1. CuMnCl6 [#12]: HSE06 theoretical minimum vertical gap between the valence and conduction bands 1.79 eV
2. CaInAs [#129]: r2SCAN+rVV10 Im ε_inter at ħω = 3 eV 7.6, Im ε_inter at ħω = 5 eV 7.9
3. MnRh3Ge2 [#194]: r²SCAN real dielectric function ε_1(633 nm) -2.2, imaginary dielectric function ε_2(633 nm) 20
4. α-YDS [#2]: r²SCAN K/G 2.46, longitudinal sound velocity 6.96 km/s, shear-wave speed c_s 3.57 km/s, average sound speed v_avg 4.00 km/s, Θ_D 521 K, κ_min 1.5 W m⁻¹ K⁻¹
5. Mg2MnIrO6 [#146]: HSE06 largest magnitude of the magnetisation integrated over one Mn-centred atomic sphere 2.99 μB, largest magnitude of the magnetisation integrated over one Ir-centred atomic sphere 0.60 μB, largest magnitude of the magnetisation integrated over one O-centred atomic sphere 0.11 μB
6. C12H14N2O4Zn [#2]: r2SCAN+rVV10 effective hole mass 15° away from the [110] direction 3.9 mₑ, m_h at 3° to [001] 7.5 mₑ, effective hole mass 17° away from the [1−10] direction 14 mₑ
7. Cs3La2PuS6 [#12]: r2SCAN+rVV10 shifted to the HSE06 gap n_∞ 2.07, electronic contribution to the dielectric constant 4.30, n(589 nm) 2.15, long-wavelength birefringence 0.098, optical birefringence at 589 nm 0.124, direct absorption onset at α = 1 μm⁻¹ 3.02 eV
8. YScSn2 [#26]: r²SCAN formation energy from the elements -0.7 eV per atom
9. NiAu2Sn4 [#166]: r²SCAN average Bader volume of Ni 14.1 Å³, average Bader volume of Au 24.4 Å³, average Bader volume of Sn 22.7 Å³
10. Sc2Fe2Ga [#71]: r²SCAN average Sc Bader charge 1.44 e, average Fe Bader charge -1.05 e, average Ga Bader charge -0.79 e
11. EuAu [Pnma]: r²SCAN unscreened plasma frequency 3.20 eV, root mean square (RMS) electron velocity on the Fermi surface 3.91 ×10⁵ m/s, λ × ρ_0 20.8 ×10⁻¹⁶ Ω m², lowest Drude plasma frequency 2.97 eV, maximum plasma frequency 3.37 eV, product of resistivity and electron mean free path along the most favourable axis 19.0 ×10⁻¹⁶ Ω m²
12. CdMn2(P2O7)2 [#2]: r2SCAN+U energy separation to the next valence band of the same spin 0.07 eV
13. Sr2BeP2 [#36]: r²SCAN bulk modulus B_0 48 GPa
14. La2TiPt3Si4 [P-4m2]: r²SCAN average Bader volume of La 20.4 Å³, average Bader volume of Ti 11.5 Å³, average Bader volume of Pt 24.6 Å³, average Bader volume of Si 15.0 Å³
15. La2CoP [#38]: r²SCAN partial DOS of La 5d states at E_F per eV and La atom 0.51, partial DOS of La 4f states at E_F per eV and La atom 0.062, partial DOS of Co 3d states at E_F per eV and Co atom 0.41, partial DOS of P 3p states at E_F per eV and P atom 0.062
16. Ta3Co3C [#227]: r²SCAN average Bader volume of Ta 13.8 Å³, average Bader volume of Co 12.8 Å³, average Bader volume of C 10.7 Å³
17. La3PuS4 [#12]: r²SCAN unscreened plasma frequency 2.69 eV, root mean square (RMS) electron velocity on the Fermi surface 3.44 ×10⁵ m/s, λ × ρ_0 27.7 ×10⁻¹⁶ Ω m², lowest Drude plasma frequency 1.90 eV, maximum plasma frequency 3.10 eV, product of resistivity and electron mean free path along the most favourable axis 22.2 ×10⁻¹⁶ Ω m²
18. Gd2S3-type yttrium(III) oxide: HSE06 theoretical minimum vertical gap between the valence and conduction bands 4.28 eV, theoretical band gap including spin-orbit coupling 4.27 eV; vs observed: Y2O3 (Ia-3): band gap = 5.6 eV (approximate value), optical gap = 5.61 eV (polycrystal, Tauc analysis of the UV absorption edge)
19. CaCu2BS4 [#121]: r²SCAN formation energy from the elements -0.9 eV per atom
20. Pt5Cu2Ge [#55]: r²SCAN absorption cross section per unit volume of a small sphere in water from 400 to 700 nm 17 μm²/μm³, absorption cross section per unit volume of a small sphere in water from 700 to 1350 nm 3.7 μm²/μm³
21. Ni3Pd4Cu2 [#12]: r²SCAN formation energy from the elements 0.0 eV per atom
22. antifluorite (NH4)2ReBr6: r2SCAN+rVV10 Br quadrupolar asymmetry parameter η_Q 0.00, magnitude of the Br quadrupole coupling constant 232 MHz, position of the highest-frequency peak in the bromine NQR spectrum 116 MHz
23. Pt3Cu2 [R-3m]: r²SCAN elastic stiffness constant C11 387 GPa, elastic stiffness constant C12 170 GPa, elastic stiffness constant C13 156 GPa, elastic stiffness constant C33 328 GPa, elastic stiffness constant C44 52.5 GPa, elastic stiffness constant C14 -18.6 GPa
24. Ba2GeAsN [#11]: r2SCAN+rVV10 shifted to the HSE06 gap n_∞ 3.36, electronic contribution to the dielectric constant 11.3, n(589 nm) 3.38, long-wavelength birefringence 0.912, optical birefringence at 589 nm 0.735, direct absorption onset at α = 1 μm⁻¹ 0.76 eV
25. LiTl2PSe4 [#82]: HSE06 theoretical minimum vertical gap between the valence and conduction bands 2.25 eV, theoretical band gap including spin-orbit coupling 2.05 eV, theoretical SOC-corrected minimum direct gap 2.17 eV
26. Zr2Pd4Au3 [#12]: r²SCAN atomic volume 17 Å^3/atom
27. Y3Mg3ZnAl2 [#189]: r²SCAN electronic DOS at the Fermi energy 0.47 per eV per atom
28. Mg5In2Sn [#71]: r²SCAN elastic stiffness constant C44 21.5 GPa, elastic stiffness constant C55 20.3 GPa, elastic stiffness constant C66 29.5 GPa
29. TiVAt6 [#162]: r2SCAN+rVV10 absolute value of the spin moment μ_S at the V site (SOC included) 2.48 μB
30. MgNiPt2O6 [#65]: r2SCAN+U first-neighbor distance r(Ni–O) 1.84 Å, first-neighbor distance r(Pt–O) 2.01 Å, first-neighbor distance r(Mg–O) 2.11 Å
31. Ba2Pd4AgBi3 [#115]: r2SCAN+rVV10 Im ε_inter at ħω = 0.5 eV 55, Im ε_inter at ħω = 0.75 eV 33, Im ε_inter at ħω = 1 eV 24, Im ε_inter at ħω = 1.25 eV 14, Im ε_inter at ħω = 1.5 eV 12, Im ε_inter at ħω = 2 eV 11
32. Ca6Ag2N [#14]: r²SCAN partial DOS of Ca 3d states at E_F per eV and Ca atom 0.39, partial DOS of Ag 4d states at E_F per eV and Ag atom 0.018, partial DOS of N 2p states at E_F per eV and N atom 0.078